{"formula": "RbIrS₂", "sg": "R3̄m", "xc": "WC", "mean atomic volume [A^3/atom]": 20.5}
{"formula": "SnMo₂S₅Se", "sg": "Cm", "case": "-3% isotropic strain within the (001) plane", "xc": "r2SCAN+rVV10", "mean atomic volume [A^3/atom]": 20.0}
{"formula": "YGe₃", "sg": "Pm3̄m", "xc": "PBEsol", "mean atomic volume [A^3/atom]": 19.3}
{"formula": "Ca2ZrO4", "sg": "Pbam", "xc": "rigid-ion Morse (force field)", "mean atomic volume [A^3/atom]": 13.5}
{"formula": "GaAlNP", "sg": "R3m", "case": "+0.5% isotropic strain within the (0001) plane", "xc": "TM", "mean atomic volume [A^3/atom]": 15.5}
{"formula": "MgHg₂Te₃", "sg": "Cm", "xc": "r2SCAN", "mean atomic volume [A^3/atom]": 34.9}
{"formula": "molybdenum diarsenide (MoAs₂)", "sg": "C2/m", "xc": "PBEsol", "mean atomic volume [A^3/atom]": 16.6, "observed": "MoAs2 (C2): volume = 16.77 Å³/atom (diffraction)"}
{"formula": "CaLa2Mg", "sg": "P4/mmm", "xc": "PBEsol", "mean atomic volume [A^3/atom]": 33.6}
{"formula": "LaAgCdSb2", "sg": "P3m1", "xc": "PBEsol", "mean atomic volume [A^3/atom]": 27.5}
{"formula": "Cu₇Ga", "sg": "Fm3̄m", "xc": "PBEsol", "mean atomic volume [A^3/atom]": 11.7}
{"formula": "Hf₂Sn", "sg": "Cmmm", "xc": "r2SCAN", "mean atomic volume [A^3/atom]": 21.5}
{"formula": "ZnIn₂SnN₄", "sg": "I4̄", "xc": "PBEsol", "mean atomic volume [A^3/atom]": 14.4}
{"formula": "CGe", "sg": "C2/m", "xc": "GFN1-xTB (tight binding)", "mean atomic volume [A^3/atom]": 12.8}
{"formula": "SrHSBr", "sg": "P6₃mc", "xc": "PET-OMat-S (machine-learned potential)", "mean atomic volume [A^3/atom]": 30.3}
{"formula": "Ba₃InO", "sg": "Pm3̄m", "xc": "HSE06", "mean atomic volume [A^3/atom]": 33.5}
{"formula": "germanous chloride (GeCl₂)", "sg": "Pnma", "xc": "rev-vdW-DF2", "mean atomic volume [A^3/atom]": 29.6}